formula  symmetry  system  functional  remark  result  measured
Hg$_2$Zn$_2$Se$_3$Te  Pm  -  DFT-PBEsol  -  lowest ω$_{opt}$(Γ) (< 0 if imaginary) 17.33 cm⁻¹  -
InGa3As3N  Pm  +2.4% uniaxial strain along [001]  DFT-PBEsol  without LO-TO splitting  highest optical phonon frequency at Γ 546 cm⁻¹  -
ScZrRu2  I4/mmm  -  PET-OMat-S (machine-learned potential)  -  V/N 17.0 Å^3/atom  -
gallium nitride  P4$_2$/mnm  -  DFT (LDA)  -  calculated band gap 2.02 eV  GaN (P63mc): band gap = 3.39 eV (300 K)
Ga3AlPSb3  Pmm2  -  DFT-HSE06  -  aggregate compressional wave velocity V$_P$ 4.756 km s⁻¹; aggregate shear-wave velocity V$_S$ 2.776 km s⁻¹; θ$_D$ from elastic constants 306.9 K  -
BClBrI  P2$_1$/m  -  HSE06+D3  -  lattice parameter a 6.718 angstrom; lattice constant b 7.349 angstrom; c-axis lattice parameter 6.756 angstrom; density 2.869 g/cm3; mean distance to the closest neighbouring atom 1.867 angstrom; cell angle beta (conventional cell) 118.6 °  -
intermetallic BaPt$_4$Cd  F$\bar{4}$3m  (001) plane strained biaxially by -1%  DFT-HSE06  -  lowest ω$_{opt}$(Γ) (< 0 if imaginary) 63.27 cm⁻¹  -
ZnIr2Sn2  P-3m1  -  DFT-PBEsol  -  C$_{33}$ 273.2 GPa; C$_{44}$ 64.28 GPa; intraband plasma frequency ω$_p$ (isotropic average) 5.401 eV; intraband plasma frequency ω$_p$ (E ∥ ab) 5.956 eV; intraband plasma frequency ω$_p$ (E ∥ c) 4.069 eV; ⟨ρλ⟩ (orientational average) 12.01 10⁻¹⁶ Ω m²  -
CrB-type NbB  Cmcm  +1.6% biaxial strain in the (001) plane, other dimensions held  DFT (LDA)  -  density of electronic states g(E) within roughly 0.2 eV on either side of the Fermi level 0.257 states/eV per atom; Fermi-surface average of v$_F$ 5.665 10⁵ m/s  -
Ta3Nb3Pt2  R32  -  SevenNet-0 (machine-learned potential)  without LO-TO splitting  highest optical phonon frequency at Γ 199 cm⁻¹  -
calcium iridium nitride (CaIrN)  P4$_2$/mmc  -  DFT-HSE06  doubtful: it relaxed to a cell whose proportions differ from the given one's by over 8%  C$_{33}$ 114.1 GPa; C$_{44}$ 35.25 GPa; isotropic Poisson ratio (VRH) 0.287; aggregate compressional wave velocity V$_P$ 5.077 km s⁻¹; aggregate shear-wave velocity V$_S$ 2.777 km s⁻¹; θ$_D$ from elastic constants 361.2 K  -
TiSn$_3$S$_6$Te$_2$  P3m1  -  HSE06+D3(BJ)  -  V/N 22.7 Å^3/atom  -
Ge2ZnS2Te  P3m1  -  DFT-r2SCAN  doubtful: it relaxed to a cell whose proportions differ from the given one's by over 8%  V/N 25.9 Å^3/atom  -
BeInAlTeSe3  P1  -  DFT-PBEsol  -  calculated band gap 1.22 eV  -
intermetallic Zr$_4$RhIn  P4/mmm  -  DFT-r2SCAN  -  density of electronic states g(E) within roughly 0.2 eV on either side of the Fermi level 0.665 states/eV per atom  -
intermetallic CoPt$_3$  C2/m  (001) plane strained biaxially by +3.6%  mBEEF  -  density of electronic states g(E) within roughly 0.2 eV on either side of the Fermi level 1.038 states/eV per atom; Fermi-surface average of v$_F$ 3.434 10⁵ m/s; spin polarisation near the Fermi level -31.80 %; largest atomic spin magnetic moment 2.240 Bohr magnetons  unstrained CoPt3 (L1_2 ordered, Pm-3m): ordered moment = 1.64 μB (for Co, bulk, chemically ordered, polarized neutron scattering)
CdPtSn2O6  Cmmm  +1.5% uniaxial strain along [001], other dimensions held  DFT-HSE06  doubtful  calculated band gap 0.22 eV  -
β-Ti3Au  Pm-3n  -  MS-PBEl  -  V/N 16.5 Å^3/atom  volume = 16.54 Å³/atom (diffraction)
iridium palladium oxide (IrPdO$_4$)  Cmmm  -  DFT-PBEsol  without LO-TO splitting  highest optical phonon frequency at Γ 720 cm⁻¹  -
Ti$_2$CO  R3m  -  revTPSS  -  V/N 10.0 Å^3/atom  -
CdZn3S3Se  R3m  -  DFT-HSE06  -  V/N 22.1 Å^3/atom  -
NbMoCN  R3m  -  DFT-PBEsol  -  θ$_D$ from elastic constants 490.0 K  -
SnGeSi$_4$  I$\bar{4}$m2  [110], [001] shear strain component = +2.4%  DFT-r2SCAN  doubtful: the differences between the cells may be largely numerical noise or rounding  lattice thermal conductivity at 300 K, averaged over x, y and z 40.40 W/m·K; κ$_L$ perpendicular to c at 300 K 46.95 W/m·K; lattice contribution to the c-axis thermal conductivity at 300 K 27.30 W/m·K; direction-averaged lattice contribution to the thermal conductivity at 300 K with every element isotopically pure 46.27 W/m·K  -
SrB$_2$PtO$_6$  R$\bar{3}$  under 4 GPa pressure  DFT-PBEsol  without LO-TO splitting  highest optical phonon frequency at Γ 1286 cm⁻¹  -